Simulation summary

[MACE-MPA-0 (machine-learned potential)] monoclinic BeMgO2 in #8: formation energy = -2.7 eV atom⁻¹
[LDA] GeSi4 in C2/m, (100) surface, 11.3 Å film, hydrogen-capped: calculated bandgap energy = 1.1 eV [experimental value: Si0.8Ge0.2 (alloy, amorphous): optical gap 1.62 eV (film, hydrogenated (a-Si1-xGex:H), glow discharge)]
[PBEsol] rhombohedral ordered Hg0.5Zn0.5S in #160, neutral Hg-site vacancy, 28-site supercell (remark: doubtful: the moment doesn't fit the electron count, so bands are partly filled on this k-mesh): M_tot per cell = 0.527 μB, maximum site-projected spin moment = 0.039 μB
[AM05] Hf3C2N in Immm, (010) surface, 4.6 Å film (remark: doubtful): near-Fermi-level density of states (DOS, window half-width ≈ 0.2 eV) = 0.201 states/eV per atom
[LDA] monoclinic Mo4S3SeTe4 in #6: reciprocal of the direction-averaged inverse hole effective mass = 1.596 m_e, Mo4S3Te5–Mo4S3Se5 mixing energy (Pm endmembers as reference) = 12.05 meV/atom
[r²SCAN] orthorhombic ordered Hf0.75Zr0.25Al3 in #38: near-Fermi-level density of states (DOS, window half-width ≈ 0.4 eV) = 0.274 states/eV per atom, ZrAl3–HfAl3 mixing energy (Fmmm endmembers as reference) = 0.167 meV/atom
[optB88-vdW] GaAl4As4Sb in R3m, (11-20) surface, 8.3 Å film (remark: doubtful: it includes the strain energy of another functional's geometry): surface energy σ = 0.8 J m-2
[LDA] monoclinic Si4TaTi in #11, (010) facet, film thickness 3.6 Å: WF = 4.6 eV
[PET-OMat-S (machine-learned potential)] cubic AlB3N4 in #215: volume = 7 A^3/atom
[r²SCAN+D3(BJ)-ATM] Mg4Se3S in Pm-3m: volume = 19 A^3/atom
[PBE] Cd3Nb, (111) film, roughly 12 Å in thickness, outermost Cd sites occupied by Pb: WF = 3.9 eV
[SevenNet-0+D3(BJ) (machine-learned potential)] ZnO in F-43m, (110) surface, 4.8 Å film: surface energy σ = 1.2 J m-2
[PBE+rVV10L] tetragonal CoHfNiSi2 in #119, (100) facet, film thickness 7.4 Å (remark: doubtful: it includes the strain energy of another functional's geometry): surface energy σ = 2.6 J m-2
[rev-vdW-DF2] rhombohedral CGePbTe in #160, sheet, 3-layer: average nearest-neighbor distance = 2.293 Å, thickness between the outermost atoms = 24.01 Å, mean interlayer d-spacing = 9.141 Å
[PET-OMat-S (machine-learned potential)] NiAs-type PtSn in #194, (10-10) facet, film thickness 3.6 Å: surface energy σ = 0.8 J m-2
[r²SCAN+D3(BJ)] trigonal HfPt3Se4Te4 in #156, sheet, thickness 1 layer: cleaving energy = 0.4 J m-2
[r²SCAN+D3(BJ)] monoclinic ordered W0.25Mo0.75S2 in #8: reciprocal of the direction-averaged inverse hole effective mass = 0.700 m_e
[PBE+D3(BJ)] trigonal HfSSe3Ti in #156, Cl-for-Se substitution (site 3 of 3), 1 of 12 replaced: cell length a = 3.575 Å, lattice parameter c = 11.82 Å, average nearest-neighbor distance at the 3-coordinate dopant site = 2.559 Å, lattice volume change on a per-atom basis = 0.181 %
[PBEsol] cubic ordered Ge0.125Sn0.875 in #215, P-for-Ge substitution, 1 of 4 replaced: near-Fermi-level density of states (DOS, window half-width ≈ 0.4 eV) = 0.141 states/eV per atom
[LDA] trigonal Cd2MgO4Zn in #156, (11-20) facet, film thickness 8.5 Å: ionization potential (IP) = 5.7 eV
[PBE] monoclinic AlIn2N6Sc2Y in #5: volume = 12 A^3/atom
[PET-OMAD-S+D3(BJ) (machine-learned potential)] ferroelectric LiNbO3: volume = 10 A^3/atom [experimental value: volume 10.55 Å³/atom (diffraction)]
[MACE-MPA-0 (machine-learned potential)] IrNiSi2 in Pmm2: isotropic shear modulus μ (Hill approximation) = 69.44 GPa, isotropic Young's modulus in the Voigt–Reuss–Hill (VRH) scheme = 184.5 GPa, Poisson's ratio (Hill) = 0.328, polycrystalline longitudinal sound velocity = 5.190 km s⁻¹, transverse sound velocity v_t of the polycrystalline aggregate = 2.624 km s⁻¹, elastic-constant Debye temperature T_D = 376.0 K
[PBE] α-Fe: magnetic moment per atom = 2.1 Bohr magnetons per atom [experimental value: saturation moment per atom 2.2 μB (bcc)]